Relaxed structures from a DFT study of As on O's site in SrBi2Ta2O9 (Cmc21)

They can include metastable forms and reference structures, such as a clean host or a free molecule. Learned potentials proposed many of the starting structures, and made any amorphous part.

A periodic cell (AsBi16O71Sr8Ta16, charge +7), relaxed in r2SCAN with forces of up to 0.24 eV/Å left:
112
Lattice="0 0 -11.1166 0 11.1055 -5.5583 12.5713 -2.7764 0" pbc="T T T"
O 10.522 8.38 -15.467
O 1.746 8.346 -15.434
O 6.239 8.503 -15.086
O 8.602 4.556 -14.119
Ta 10.465 4.171 -13.98
O 0.001 6.767 -14.034
Sr 12.517 6.89 -14.046
Ta 2.059 6.97 -14.04
O 3.98 7.18 -14.044
Bi 5.082 4.205 -13.562
Bi 7.586 6.883 -13.521
Bi 4.809 9.217 -13.42
O 10.442 2.682 -12.73
O 2.019 5.574 -12.682
O 10.452 8.231 -12.723
O 1.835 8.488 -12.732
O 1.698 2.695 -12.639
O 10.854 5.487 -12.61
O 6.209 2.695 -12.312
O 6.365 5.505 -12.329
O 6.297 8.209 -12.26
Bi 4.579 1.521 -11.461
O 3.896 3.814 -11.516
O 8.602 0.998 -11.365
O 0.086 9.972 -11.372
Sr 12.524 -1.426 -11.251
O 12.558 1.589 -11.343
Ta 2.052 4.219 -11.29
Ta 10.455 1.344 -11.227
Sr 12.541 4.105 -11.229
O 8.651 6.459 -11.239
Ta 10.531 6.912 -11.214
O 3.961 9.24 -11.216
Ta 2.095 9.57 -11.077
Bi 7.335 -1.198 -10.85
Bi 7.703 4.501 -10.788
Bi 5.05 7.011 -10.712
O 10.482 8.367 -9.95
O 2.143 0.036 -9.898
O 1.611 2.828 -9.888
O 10.487 2.807 -9.945
O 2.108 5.581 -9.917
O 10.956 5.574 -9.857
O 10.895 -0.01 -9.834
O 1.678 8.336 -9.79
O 5.862 0.632 -9.732
O 6.251 5.468 -9.516
O 6.348 8.276 -9.479
O 3.993 2.281 -9.209
Ta 2.067 1.533 -8.586
O 8.651 4.585 -8.628
O 8.613 -0.955 -8.455
O 0.016 6.68 -8.454
O 3.975 7.193 -8.486
Ta 10.452 -1.395 -8.435
O 0.181 1.051 -8.352
Sr 12.537 1.407 -8.434
Ta 10.485 4.164 -8.444
Ta 2.078 6.882 -8.37
Sr 12.523 6.906 -8.351
As 5.096 1.23 -8.248
Bi 4.982 9.432 -8
Bi 8.1 1.133 -7.879
Bi 4.775 4.495 -7.923
Bi 7.628 6.754 -7.907
O 5.952 2.623 -7.587
O 3.594 0.571 -7.541
O 6.16 0.157 -7.248
O 10.367 2.646 -7.208
O 10.45 8.234 -7.164
O 10.881 -0.067 -7.09
O 1.819 2.706 -7.06
O 2.137 5.427 -7.143
O 1.737 8.262 -7.059
O 10.833 5.476 -7.047
O 6.251 5.52 -6.726
O 6.378 8.306 -6.71
O 8.632 0.949 -5.832
O 12.549 1.603 -5.771
O 3.97 9.358 -5.816
Sr 12.549 -1.39 -5.66
O 4.004 3.898 -5.735
O 8.604 6.556 -5.731
Ta 2.117 9.693 -5.673
O 0.001 9.915 -5.729
Ta 10.564 1.375 -5.63
Ta 2.141 4.123 -5.623
Sr 12.564 4.168 -5.641
Ta 10.477 6.909 -5.648
Bi 5.045 7.126 -5.186
Bi 7.643 4.428 -5.061
Bi 7.548 -1.303 -5.003
Bi 4.912 1.56 -4.889
O 2.174 0.137 -4.55
O 10.48 2.827 -4.378
O 2.06 5.606 -4.356
O 10.846 0.016 -4.284
O 1.698 2.812 -4.284
O 10.834 5.562 -4.29
O 6.212 0.032 -3.98
O 6.324 2.907 -3.975
O 6.341 5.747 -3.955
O 8.574 -1.092 -3.029
O 0.001 1.102 -2.985
Ta 10.446 -1.403 -2.88
Ta 1.992 1.376 -2.903
Sr 12.543 1.412 -2.862
O 3.944 1.706 -2.931
Bi 7.531 1.288 -2.346
O 2.099 -0.099 -1.643
O 10.844 -0.083 -1.524
O 6.157 -0.059 -1.253

A periodic cell (AsBi16O71Sr8Ta16, charge +6, atomic moments summing to 0.9 μB), relaxed in r2SCAN with forces of up to 0.34 eV/Å left:
112
Lattice="0 0 -11.1166 0 11.1055 -5.5583 12.5713 -2.7764 0" pbc="T T T"
O 10.462 8.371 -15.461
O 1.734 8.384 -15.394
O 6.297 8.633 -15.158
O 12.559 3.972 -14.097
O 8.621 4.545 -14.133
Ta 10.51 4.158 -13.979
Sr 12.533 6.887 -13.997
Ta 2.083 6.987 -14.006
O 3.992 7.376 -14.045
Bi 5.082 4.221 -13.745
Bi 7.726 6.724 -13.462
Bi 5.122 9.462 -13.429
O 10.508 2.694 -12.694
O 2.009 5.511 -12.739
O 10.425 8.232 -12.698
O 1.653 2.683 -12.607
O 10.874 5.501 -12.616
O 1.687 8.289 -12.615
O 6.248 2.726 -12.54
O 6.318 5.47 -12.336
O 6.403 8.154 -12.28
O 3.903 3.817 -11.7
Bi 4.627 1.689 -11.611
O 8.61 0.988 -11.369
O 3.997 9.325 -11.425
Ta 2.066 4.188 -11.258
O 8.643 6.333 -11.266
O 0.027 9.956 -11.261
Sr 12.537 -1.403 -11.24
Ta 10.453 1.35 -11.204
O 0.035 4.337 -11.2
Sr 0.012 6.902 -11.214
Ta 10.501 6.903 -11.185
Ta 2.103 9.727 -11.249
Bi 7.582 -1.331 -11.051
Bi 5.03 7.092 -10.839
Bi 7.504 4.37 -10.731
O 2.212 5.601 -9.956
O 2.21 0.089 -9.944
O 10.467 2.817 -9.922
O 10.386 8.357 -9.907
O 10.828 -0.01 -9.823
O 1.931 2.796 -9.822
O 5.49 2.771 -9.771
O 10.933 5.568 -9.833
O 1.869 8.367 -9.833
O 6.218 5.625 -9.541
O 6.234 8.38 -9.543
O 5.694 0.286 -9.111
O 8.615 4.584 -8.567
O 8.526 -1.016 -8.483
O 0.036 1.138 -8.502
Ta 1.897 1.368 -8.45
As 4.848 1.734 -8.527
O 0.058 6.688 -8.535
Ta 10.355 -1.393 -8.434
Sr 12.559 1.401 -8.43
Ta 10.45 4.175 -8.448
Ta 2.039 6.964 -8.438
Sr 0.017 9.715 -8.413
O 4.027 7 -8.318
Bi 4.68 4.839 -7.962
Bi 7.651 6.783 -7.972
Bi 5.011 9.539 -7.986
Bi 7.761 1.007 -7.775
O 2.205 -0.092 -7.21
O 5.867 2.343 -7.218
O 10.472 2.696 -7.167
O 2.078 5.417 -7.198
O 10.837 -0.079 -7.081
O 10.888 5.492 -7.068
O 1.728 8.27 -7.054
O 10.535 8.267 -7.139
O 1.82 2.685 -7.047
O 6.278 5.581 -6.772
O 6.403 8.328 -6.763
O 6.37 -0.247 -6.639
O 8.617 1.022 -5.782
O 8.633 6.608 -5.827
O 3.971 9.312 -5.804
O 12.553 1.558 -5.724
O 4.005 3.991 -5.743
Ta 10.526 6.918 -5.661
Ta 2.131 9.716 -5.656
O 0.023 9.943 -5.689
Sr 12.54 -1.372 -5.612
Ta 10.531 1.388 -5.648
Ta 2.153 4.168 -5.643
Sr 0.01 6.923 -5.641
Bi 7.549 -1.296 -5.068
Bi 7.657 4.466 -5.139
Bi 5.019 7.239 -5.146
Bi 4.976 1.535 -5.014
O 2.179 0.073 -4.415
O 10.465 2.813 -4.359
O 2.088 5.647 -4.379
O 10.792 0.006 -4.276
O 1.766 2.817 -4.283
O 10.829 5.569 -4.296
O 6.328 2.931 -4.15
O 6.387 5.778 -3.973
O 6.263 0.073 -3.889
O 0.012 1.135 -3.008
Ta 10.442 -1.374 -2.858
Ta 2.023 1.395 -2.892
Sr 12.569 1.405 -2.877
O 3.968 1.761 -2.87
O 8.577 -1.051 -2.758
Bi 7.622 1.237 -2.414
O 2.112 -0.087 -1.621
O 10.903 -0.044 -1.502
O 6.25 -0.059 -1.171

A periodic cell (AsBi16O71Sr8Ta16, charge -1), relaxed in r2SCAN with forces of up to 0.24 eV/Å left:
112
Lattice="0 0 -11.1166 0 11.1055 -5.5583 12.5713 -2.7764 0" pbc="T T T"
O 10.484 8.411 -15.516
O 6.272 8.424 -15.235
O 12.532 3.891 -14.054
O 3.926 7.368 -14.093
Ta 10.475 4.181 -13.997
O 8.626 4.588 -14.049
Ta 2.09 6.986 -14.016
Sr 0.018 9.774 -14.021
Bi 5.102 4.005 -13.618
Bi 5.061 9.533 -13.62
Bi 7.606 6.74 -13.523
O 10.435 2.671 -12.756
O 10.48 8.241 -12.753
O 2.063 5.525 -12.683
O 1.664 8.372 -12.679
O 1.685 2.701 -12.573
O 10.898 5.502 -12.62
O 6.438 2.768 -12.454
O 6.274 5.481 -12.338
O 6.423 8.211 -12.28
O 8.594 0.979 -11.365
O 3.966 3.831 -11.373
O 8.633 6.504 -11.381
O 3.932 9.399 -11.364
O 12.534 1.599 -11.265
Ta 2.135 4.134 -11.254
Sr 0.015 1.393 -11.182
Ta 10.442 1.376 -11.236
Sr -0.001 6.915 -11.238
Ta 10.482 6.929 -11.237
O 12.521 7.166 -11.215
Ta 2.099 9.726 -11.231
Bi 5.141 1.508 -10.901
Bi 5.117 7.087 -10.861
Bi 7.569 -1.221 -10.798
Bi 7.559 4.33 -10.751
O 10.345 2.847 -9.978
O 10.406 8.401 -9.958
O 2.082 5.585 -9.945
O 1.687 8.342 -9.891
As 3.096 -0.12 -9.755
O 10.822 0.057 -9.829
O 1.776 2.864 -9.762
O 10.814 5.592 -9.845
O 6.338 0.1 -9.58
O 6.317 5.686 -9.591
O 6.331 8.397 -9.59
O 6.292 2.868 -9.505
O 0.023 1.188 -8.572
O 12.496 3.857 -8.642
O 3.917 7.302 -8.572
O 8.619 -1.034 -8.542
Sr 12.52 1.407 -8.455
Ta 10.469 4.171 -8.459
O 8.606 4.536 -8.533
Ta 2.085 6.91 -8.515
Sr 12.525 6.975 -8.506
Ta 10.472 -1.361 -8.443
Ta 2.122 1.582 -8.256
Bi 5.009 9.469 -8.068
Bi 7.561 1.265 -8.002
Bi 5.045 4.02 -7.965
Bi 7.591 6.782 -8.022
O 3.887 2.077 -7.892
O 10.469 2.68 -7.188
O 1.43 8.196 -7.2
O 10.479 8.219 -7.188
O 2.044 5.516 -7.131
O 10.874 5.494 -7.058
O 10.876 -0.062 -7.039
O 1.914 0.115 -6.943
O 1.462 2.869 -6.938
O 6.329 8.222 -6.854
O 6.266 0.012 -6.786
O 6.373 2.765 -6.756
O 6.345 5.504 -6.761
O 3.81 8.877 -6.193
Ta 2.046 9.511 -5.851
O 8.609 1.019 -5.786
O 3.949 3.897 -5.745
O 8.63 6.602 -5.74
Ta 10.469 6.932 -5.664
O 0.033 9.978 -5.678
Sr 12.545 -1.406 -5.589
Ta 10.459 1.386 -5.647
O 12.504 1.671 -5.572
Sr 12.493 4.106 -5.646
Ta 2.104 4.192 -5.623
Bi 7.532 -1.214 -5.261
Bi 5.089 1.552 -5.321
Bi 5.081 7.047 -5.314
Bi 7.586 4.336 -5.203
O 10.342 2.89 -4.409
O 1.614 8.242 -4.377
O 2.108 0.005 -4.285
O 10.796 0.055 -4.25
O 2.095 5.594 -4.305
O 10.871 5.602 -4.281
O 1.75 2.805 -4.249
O 6.275 0.089 -4.056
O 6.34 2.845 -4.048
O 6.301 5.598 -3.977
O 12.544 -1.605 -2.974
Ta 10.446 -1.38 -2.875
O 8.589 -1.055 -2.948
Ta 2.137 1.385 -2.881
O 3.968 1.738 -2.894
Sr 0.001 4.147 -2.858
Bi 7.551 1.186 -2.49
O 2.044 -0.116 -1.609
O 10.85 -0.084 -1.479
O 6.235 -0.095 -1.236

A periodic cell (AsBi16O71Sr8Ta16, charge +1), relaxed in r2SCAN with forces of up to 0.24 eV/Å left:
112
Lattice="0 0 -11.1166 0 11.1055 -5.5583 12.5713 -2.7764 0" pbc="T T T"
O 10.428 8.393 -15.49
O 1.747 8.389 -15.449
O 6.348 8.389 -15.244
O 12.564 3.99 -14.08
O 8.609 4.507 -14.113
Ta 10.479 4.173 -14.016
Sr 12.473 6.918 -14.023
Ta 2.135 7.043 -13.97
O 3.976 7.342 -14.046
Bi 5.045 3.981 -13.583
Bi 7.618 6.688 -13.522
Bi 5.231 9.499 -13.549
O 10.488 2.711 -12.726
O 1.646 2.84 -12.68
O 10.442 8.264 -12.734
O 1.668 8.445 -12.655
O 10.844 5.518 -12.638
O 2.064 5.655 -12.562
O 6.329 2.689 -12.38
O 6.289 5.424 -12.338
O 6.48 8.146 -12.243
O 8.6 1.032 -11.368
O 3.929 3.793 -11.393
O 3.951 9.399 -11.355
Sr 12.529 -1.375 -11.28
Ta 2.093 4.147 -11.264
O 8.619 6.471 -11.332
Ta 10.446 1.39 -11.229
O 12.542 1.62 -11.229
Sr 12.56 4.174 -11.247
Ta 10.456 6.939 -11.235
O 12.522 7.188 -11.221
Ta 2.121 9.773 -11.211
Bi 7.533 -1.225 -10.878
Bi 5.058 1.506 -10.881
Bi 7.55 4.286 -10.763
Bi 5.108 7.091 -10.83
O 1.711 2.724 -9.875
O 10.384 2.832 -9.937
O 10.819 5.59 -9.854
O 1.706 8.299 -9.916
O 10.395 8.4 -9.938
O 10.821 0.021 -9.839
O 2.103 5.465 -9.799
O 6.308 0.093 -9.621
O 6.228 2.838 -9.564
O 6.378 8.365 -9.59
O 6.259 5.595 -9.549
As 2.948 -0.616 -9.219
O 3.732 1.198 -8.828
O 0.021 1.084 -8.557
O 12.528 3.907 -8.602
O 3.941 7.309 -8.566
Ta 10.361 -1.356 -8.455
O 8.552 -1.021 -8.463
Sr 12.51 1.467 -8.487
Ta 10.463 4.193 -8.458
O 8.597 4.519 -8.53
Ta 2.098 6.938 -8.527
Sr 12.497 6.968 -8.546
Ta 1.87 1.529 -8.308
Bi 5.038 9.5 -8.105
Bi 7.529 1.281 -8.028
Bi 5.087 4.13 -8.012
Bi 7.601 6.797 -8.033
O 10.504 2.715 -7.168
O 1.507 8.304 -7.199
O 10.467 8.271 -7.165
O 10.903 -0.056 -7.08
O 1.669 2.947 -7.093
O 10.883 5.525 -7.074
O 2.074 5.659 -7.008
O 6.274 2.73 -6.831
O 6.282 5.505 -6.819
O 6.352 8.244 -6.847
O 6.307 0.032 -6.735
O 1.997 0.343 -6.654
O 3.875 9.097 -6.196
Ta 2.076 9.633 -5.918
O 8.637 1.049 -5.794
O 3.955 3.878 -5.773
O 8.614 6.573 -5.813
Ta 10.479 1.39 -5.685
Sr 12.55 4.155 -5.66
Ta 10.451 6.94 -5.685
O 0.029 9.993 -5.687
Sr 12.511 -1.372 -5.581
Ta 2.131 4.26 -5.62
O 0.004 4.413 -5.646
Bi 5.086 1.539 -5.262
Bi 5.085 7.088 -5.287
Bi 7.597 -1.191 -5.214
Bi 7.57 4.327 -5.187
O 10.454 2.844 -4.385
O 10.823 0.048 -4.281
O 1.75 2.763 -4.323
O 10.826 5.593 -4.309
O 2.116 5.585 -4.214
O 2.121 -0.147 -4.042
O 6.301 0.102 -4.037
O 6.33 2.845 -4.033
O 6.291 5.615 -4.017
O 8.591 -1.014 -2.958
O 12.552 -1.613 -2.949
Ta 10.448 -1.353 -2.887
Ta 2.122 1.437 -2.906
Sr 12.554 1.437 -2.905
O 3.961 1.776 -2.931
Bi 7.56 1.216 -2.462
O 10.848 -0.032 -1.508
O 6.258 -0.097 -1.257
O 2.114 0.177 -1.311

A periodic cell (AsBi16O71Sr8Ta16, charge +3), relaxed in r2SCAN with forces of up to 0.40 eV/Å left:
112
Lattice="0 0 -11.1166 0 11.1055 -5.5583 12.5713 -2.7764 0" pbc="T T T"
O 3.742 9.996 -16.359
O 10.344 8.383 -15.47
O 6.464 8.308 -15.193
As 3.099 10.377 -14.653
O 12.564 3.981 -14.107
O 8.601 4.462 -14.142
O 3.994 7.291 -14.063
Ta 10.486 4.167 -14.037
Sr 12.455 6.919 -14.007
Ta 2.143 7.018 -14.014
Bi 5.032 3.968 -13.561
Bi 7.667 6.633 -13.482
Bi 5.413 9.451 -13.474
O 10.501 2.748 -12.704
O 10.831 5.531 -12.67
O 10.472 8.289 -12.711
O 1.683 8.432 -12.724
O 2.042 5.661 -12.57
O 6.354 2.695 -12.381
O 6.289 5.396 -12.332
O 6.551 8.107 -12.157
O 8.583 1.101 -11.386
O 3.934 3.816 -11.431
O 3.978 9.387 -11.378
Sr 12.468 -1.312 -11.32
Ta 2.098 4.159 -11.32
Sr 12.548 4.167 -11.276
O 8.63 6.438 -11.333
Ta 10.433 1.413 -11.233
O 12.542 1.592 -11.225
Ta 10.461 6.929 -11.24
O 12.529 7.151 -11.23
Ta 2.141 9.713 -11.246
Bi 7.535 -1.268 -10.881
Bi 5.102 1.464 -10.908
Bi 7.525 4.266 -10.761
Bi 5.084 7.076 -10.798
O 1.752 2.693 -9.954
O 1.745 8.274 -9.961
O 10.759 0.021 -9.856
O 10.44 2.841 -9.897
O 10.837 5.57 -9.866
O 10.388 8.363 -9.916
O 2.106 5.441 -9.798
O 6.328 0.07 -9.618
O 6.219 2.824 -9.542
O 6.258 5.608 -9.542
O 6.318 8.427 -9.54
O 3.692 1.043 -8.855
O 0.006 1.096 -8.653
Sr 12.524 6.967 -8.598
O 3.964 7.277 -8.595
Ta 10.322 -1.352 -8.459
Sr 12.466 1.507 -8.52
O 8.6 4.575 -8.466
O 0.02 6.764 -8.507
Ta 2.127 6.897 -8.546
O 8.517 -1.027 -8.405
Ta 1.826 1.567 -8.394
Ta 10.447 4.231 -8.448
Bi 5.103 9.595 -8.152
Bi 7.522 1.299 -8.034
Bi 5.06 4.129 -7.992
Bi 7.538 6.798 -8.004
O 1.644 2.919 -7.155
O 1.754 8.427 -7.21
O 10.909 -0.037 -7.109
O 10.515 2.752 -7.148
O 10.906 5.586 -7.076
O 10.512 8.303 -7.122
O 1.972 0.154 -6.966
O 2.099 5.675 -6.999
O 6.269 2.741 -6.819
O 6.227 5.525 -6.786
O 6.275 8.324 -6.777
O 6.322 0.05 -6.704
Ta 1.88 9.687 -5.86
O 8.625 1.061 -5.765
O 3.932 3.805 -5.824
O 8.554 6.591 -5.82
Ta 10.472 1.376 -5.703
Sr 12.523 4.124 -5.701
O 0.023 4.404 -5.672
Ta 10.361 6.943 -5.679
Sr 12.514 -1.408 -5.621
Ta 2.111 4.247 -5.631
O 0.029 10.046 -5.553
Bi 5.053 1.537 -5.259
Bi 7.64 -1.168 -5.167
Bi 7.553 4.246 -5.196
Bi 5.132 7.016 -5.162
O 1.734 2.736 -4.379
O 10.48 2.814 -4.378
O 1.763 8.263 -4.43
O 10.815 0.019 -4.321
O 10.81 5.594 -4.335
O 2.106 -0.079 -4.207
O 2.156 5.505 -4.195
O 6.235 0.028 -3.973
O 6.33 2.797 -4.039
O 6.275 5.561 -4.021
O 12.53 -1.598 -2.993
O 8.586 -1.027 -2.967
Ta 10.456 -1.358 -2.899
Ta 2.104 1.442 -2.944
Sr 12.531 1.433 -2.938
O 3.95 1.739 -2.936
Bi 7.598 1.253 -2.441
O 1.654 2.853 -1.616
O 10.813 0.006 -1.538
O 1.983 0.153 -1.4
O 6.282 -0.073 -1.259

A periodic cell (AsBi16O71Sr8Ta16, atomic moments summing to 0.6 μB), relaxed in r2SCAN with forces of up to 0.31 eV/Å left:
112
Lattice="0 0 -11.1166 0 11.1055 -5.5583 12.5713 -2.7764 0" pbc="T T T"
O 10.487 8.403 -15.505
O 6.281 8.426 -15.22
O 12.544 3.906 -14.068
O 3.932 7.385 -14.064
Ta 10.473 4.18 -13.995
O 8.622 4.575 -14.04
Ta 2.101 6.989 -13.997
Sr 12.561 6.992 -14.01
Bi 5.089 4.003 -13.614
Bi 5.104 9.518 -13.585
Bi 7.608 6.721 -13.539
O 10.467 2.68 -12.742
O 2.08 5.523 -12.68
O 10.482 8.25 -12.741
O 1.651 8.361 -12.665
O 1.672 2.711 -12.595
O 10.894 5.509 -12.622
O 6.395 2.725 -12.421
O 6.283 5.469 -12.34
O 6.408 8.212 -12.301
O 8.6 0.982 -11.369
O 3.964 3.793 -11.388
O 8.627 6.517 -11.373
O 3.935 9.383 -11.385
Ta 2.131 4.12 -11.265
Sr 0.003 1.386 -11.192
Ta 10.442 1.373 -11.232
O 12.551 1.59 -11.247
Sr 12.558 4.132 -11.242
Ta 10.476 6.93 -11.237
O 12.533 7.177 -11.219
Ta 2.102 9.711 -11.228
Bi 5.199 1.547 -10.903
Bi 7.571 -1.219 -10.798
Bi 5.117 7.073 -10.848
Bi 7.588 4.349 -10.743
O 10.349 2.835 -9.965
O 2.103 5.55 -9.933
O 10.817 5.588 -9.852
O 1.699 8.329 -9.897
O 10.412 8.394 -9.948
O 10.825 0.048 -9.834
O 1.795 2.804 -9.795
As 3.112 -0.142 -9.744
O 6.352 0.113 -9.583
O 6.326 5.681 -9.586
O 6.334 8.393 -9.596
O 6.302 2.875 -9.527
O 12.502 3.855 -8.656
O 0.028 1.188 -8.56
O 3.918 7.299 -8.574
O 8.618 -1.026 -8.533
Sr 12.512 1.409 -8.465
Ta 10.475 4.17 -8.457
O 8.609 4.537 -8.541
Ta 2.09 6.888 -8.528
Sr 12.506 6.97 -8.522
Ta 10.469 -1.36 -8.441
Ta 2.098 1.612 -8.23
Bi 5.012 9.469 -8.069
Bi 7.583 1.252 -7.993
Bi 5.045 4.019 -7.96
Bi 7.595 6.784 -8.015
O 3.881 2.084 -7.914
O 10.483 2.687 -7.178
O 1.416 8.185 -7.215
O 10.474 8.226 -7.18
O 2.04 5.518 -7.127
O 10.875 5.496 -7.061
O 10.881 -0.054 -7.042
O 1.959 0.065 -7.02
O 1.457 2.877 -6.928
O 6.282 -0.006 -6.781
O 6.373 2.757 -6.759
O 6.342 5.507 -6.756
O 6.33 8.231 -6.846
O 3.801 8.883 -6.205
Ta 2.015 9.478 -5.893
O 8.614 1.014 -5.784
O 3.947 3.893 -5.748
O 8.625 6.598 -5.74
Ta 10.462 6.93 -5.664
O 0.027 9.97 -5.688
Sr 12.531 -1.403 -5.583
Ta 10.464 1.386 -5.645
O 12.511 1.674 -5.557
Sr 12.489 4.108 -5.632
Ta 2.107 4.208 -5.609
Bi 5.098 1.551 -5.313
Bi 5.091 7.05 -5.312
Bi 7.552 -1.217 -5.242
Bi 7.585 4.331 -5.204
O 10.347 2.88 -4.396
O 1.649 8.302 -4.352
O 2.115 0.007 -4.296
O 10.802 0.047 -4.254
O 2.111 5.628 -4.315
O 10.862 5.597 -4.282
O 1.752 2.815 -4.246
O 6.287 0.09 -4.054
O 6.339 2.848 -4.032
O 6.302 5.6 -3.98
O 12.55 -1.617 -2.973
Ta 10.448 -1.38 -2.872
O 8.589 -1.044 -2.948
Ta 2.136 1.391 -2.888
Sr 12.561 1.378 -2.859
O 3.964 1.75 -2.897
Bi 7.554 1.175 -2.492
O 2.073 -0.081 -1.555
O 10.856 -0.078 -1.483
O 6.234 -0.083 -1.227

A periodic cell (AsBi16O71Sr8Ta16, charge +2, atomic moments summing to 0.7 μB), relaxed in r2SCAN with forces of up to 0.25 eV/Å left:
112
Lattice="0 0 -11.1166 0 11.1055 -5.5583 12.5713 -2.7764 0" pbc="T T T"
O 1.74 8.357 -15.48
O 10.389 8.388 -15.479
O 6.405 8.353 -15.205
O 8.605 4.489 -14.113
O 0.004 6.758 -14.092
O 3.978 7.351 -14.07
Ta 10.475 4.171 -14.025
Sr 12.473 6.916 -14.025
Ta 2.133 7.038 -13.99
Bi 5.049 3.995 -13.597
Bi 7.635 6.656 -13.524
Bi 5.325 9.466 -13.497
O 10.501 2.731 -12.711
O 1.649 2.845 -12.701
O 10.846 5.527 -12.656
O 10.462 8.28 -12.721
O 1.678 8.447 -12.697
O 2.078 5.664 -12.565
O 6.34 2.695 -12.39
O 6.284 5.415 -12.337
O 6.522 8.117 -12.19
O 8.595 1.06 -11.365
O 3.931 3.779 -11.406
O 3.962 9.402 -11.376
Sr 12.505 -1.361 -11.304
Ta 2.1 4.158 -11.302
Sr 12.546 4.175 -11.262
O 8.625 6.456 -11.334
Ta 10.438 1.397 -11.233
O 12.555 1.618 -11.228
Ta 10.456 6.934 -11.243
O 12.525 7.162 -11.215
Ta 2.129 9.735 -11.226
Bi 7.539 -1.223 -10.858
Bi 5.102 1.529 -10.923
Bi 7.554 4.296 -10.761
Bi 5.112 7.09 -10.799
O 10.803 0.018 -9.85
O 1.722 2.718 -9.91
O 10.414 2.826 -9.915
O 10.817 5.577 -9.863
O 1.738 8.28 -9.946
O 10.396 8.382 -9.926
O 2.134 5.449 -9.796
O 6.305 0.088 -9.609
O 6.235 2.84 -9.568
O 6.268 5.609 -9.546
O 6.347 8.391 -9.544
As 3.094 -0.557 -9.185
O 3.717 1.179 -8.77
O 0.007 1.086 -8.618
O 12.555 3.938 -8.584
Sr 12.49 6.971 -8.574
Ta 10.346 -1.353 -8.458
Sr 12.472 1.496 -8.51
Ta 10.451 4.209 -8.457
O 8.596 4.526 -8.511
Ta 2.103 6.904 -8.54
O 3.938 7.313 -8.518
O 8.538 -1.02 -8.448
Ta 1.819 1.584 -8.349
Bi 7.524 1.289 -8.026
Bi 5.077 4.132 -7.997
Bi 7.571 6.813 -8.017
Bi 5.027 9.524 -8.047
O 10.522 2.734 -7.153
O 1.548 8.363 -7.233
O 10.912 -0.047 -7.093
O 1.618 2.935 -7.104
O 10.891 5.55 -7.079
O 10.487 8.284 -7.145
O 2.054 5.67 -7.001
O 1.961 0.222 -6.854
O 6.268 2.73 -6.827
O 6.266 5.509 -6.809
O 6.335 8.27 -6.807
O 6.32 0.034 -6.713
O 3.875 9.22 -6.008
Ta 1.998 9.603 -5.912
O 8.635 1.058 -5.78
O 3.93 3.848 -5.824
O 8.593 6.575 -5.807
Ta 10.475 1.381 -5.691
Sr 12.522 4.138 -5.68
Ta 10.419 6.941 -5.679
Sr 12.517 -1.397 -5.586
Ta 2.114 4.258 -5.611
O 0.012 4.413 -5.635
O 0.031 10.008 -5.625
Bi 5.082 1.519 -5.254
Bi 7.608 -1.194 -5.164
Bi 7.551 4.309 -5.203
Bi 5.075 7.104 -5.236
O 10.466 2.827 -4.374
O 10.822 0.029 -4.298
O 1.751 2.757 -4.336
O 10.819 5.587 -4.318
O 2.149 5.562 -4.208
O 2.107 -0.095 -4.146
O 6.282 0.087 -4.005
O 6.323 2.833 -4.036
O 6.275 5.592 -4.008
O 12.545 -1.61 -2.961
O 8.591 -1.017 -2.953
Ta 10.453 -1.356 -2.891
Ta 2.12 1.431 -2.909
Sr 12.538 1.432 -2.918
O 3.958 1.754 -2.925
Bi 7.574 1.223 -2.47
O 10.839 -0.014 -1.521
O 2.072 0.152 -1.343
O 6.27 -0.073 -1.246
